According to r2SCAN, MoRuN2 (P3m1) (at 5 GPa) has a DOS near EF (about ±0.2 eV) of 0.592 states/eV per atom.
According to r2SCAN, alpha-iron has a DOS near EF (about ±0.2 eV) of 0.751 states/eV per atom, an average Fermi velocity of 4.447 10⁵ m/s, a spin polarisation in the vicinity of the Fermi level of -67.63 %, a modulus of rigidity (Hill average) of 65.10 GPa, an isotropic Young's modulus in the Voigt–Reuss–Hill (VRH) scheme of 174.8 GPa and an elastic stiffness c11 of 230.2 GPa. As measured, Fe (Im-3m) has a shear modulus of 83 GPa (bcc), a Young's modulus of 207 GPa (annealed) and a C11 of 243.1 GPa (measured constants extrapolated to 0 K).
According to r2SCAN, PdAuSn₈ (#21) (+3% biaxial strain in (100), no Poisson relaxation) (remark: doubtful) has a DOS near EF (about ±0.2 eV) of 0.404 states/eV per atom and a strain energy of 16.78 meV atom⁻¹.
At the PW91 level, Ti2PtNiSi4 (Pm) shows a DOS near EF (about ±0.2 eV) of 0.604 states/eV per atom.
At the PBEsol level, Li (Im-3m) shows a DOS near EF (about ±0.2 eV) of 0.482 states/eV per atom, an average Fermi velocity of 8.329 10⁵ m/s, a modulus of rigidity (Hill average) of 4.18 GPa, an isotropic Young's modulus in the Voigt–Reuss–Hill (VRH) scheme of 11.36 GPa, an elastic stiffness c11 of 14.49 GPa and an elastic stiffness c12 of 13.05 GPa. In experiments on it, the shear modulus is 4.3 GPa (bcc), the Young's modulus is 7.82 GPa (acoustic pulse-echo), the C11 is 13.5 GPa (cubic, single crystal, 298 K, adiabatic) and the C12 is 11.4 GPa (300 K).
According to r2SCAN, Ba₂TiVO₆ (#123) (uniaxial [001] strain of +1%) has a DOS near EF (about ±0.2 eV) of 0.183 states/eV per atom, a spin polarisation in the vicinity of the Fermi level of 99.97 %, a largest single-site spin moment (m_max) of 1.036 μ_B, a strain energy of 0.750 meV atom⁻¹ and a uniaxial tensile stress (negative in compression) of 2.026 GPa.
At the PBEsol level, Hf4TiC2N3 (R3m) shows a DOS near EF (about ±0.2 eV) of 0.249 states/eV per atom.
At the PBEsol level, RhPt (#123) shows a DOS near EF (about ±0.2 eV) of 1.719 states/eV per atom.
According to optB88-vdW, Rb₂CdHfSe₄ (#187) has a DOS near EF (about ±0.2 eV) of 0.576 states/eV per atom.
At the rev-vdW-DF2 level, MoAsBr (#187) (same cell size and shape as MoPBr) shows a DOS near EF (about ±0.2 eV) of 0.955 states/eV per atom.
At the optB88-vdW level, Zr₂SeTe₃ (#156) (same cell size and shape as Mo₂SeTe₃) shows a DOS near EF (about ±0.2 eV) of 0.847 states/eV per atom.
At the PBEsol level, MnIrGa₂ (#123) shows a DOS near EF (about ±0.2 eV) of 0.380 states/eV per atom, an average Fermi velocity of 5.548 10⁵ m/s, a spin polarisation in the vicinity of the Fermi level of -11.35 % and a largest single-site spin moment (m_max) of 2.374 μ_B.